Rh2Si (Pnma) by PBE0 -> cell volume per atom 13 Å^3/atom
Fe7C3 (Pnma) by LAK -> cell volume per atom 10 Å^3/atom [experiment: volume = 9.31 Å³/atom (diffraction)]
half-Heusler LiCdP by RPBE -> a 6.198 Å [experiment: a = 6.096 Å (MgAgAs type)]
calcium tantalum oxynitride (CaTaO2N) (Pmc2_1) by r2SCAN+D4 -> cell volume per atom 12 Å^3/atom
B2 ScRu (Pm-3m) by r2SCAN+D4 -> cell volume per atom 16 Å^3/atom [experiment: volume = 16.43 Å³/atom (diffraction)]
Sr4V2O4(Se2O5)(SeO3)4 (Fdd2) by r2SCAN+D4 -> E_f -2.0 eV atom⁻¹
rhombohedral titanous fluoride by RPBE -> cell volume per atom 16 Å^3/atom [experiment: volume = 14.53 Å³/atom (diffraction)]
InI (Cmcm) by DFT (r2SCAN) -> cell volume per atom 38 Å^3/atom [experiment: volume = 37.35 Å³/atom (diffraction)]
TaV2 Laves phase (Fd-3m) by vdW-DF-cx -> a 7.056 Å [experiment: a = 7.16 Å (diffraction)]
rock-salt YN (Fm-3m), on the r2SCAN structure by B3LYP -> computed energy band gap 1.6 eV [experiment: band gap = 1.5 eV]
cementite (triiron carbide) by B3LYP -> magnetic moment per atom 2.0 μB/atom [experiment: saturation moment per atom = 1.2 μB (cementite, 291 K, average per Fe atom at 18 C)]
rock-salt calcium monosulfide by hybrid DFT (HSE06) -> E_f -2.3 eV atom⁻¹ [experiment: formation enthalpy = -480 kJ/mol (298 K)]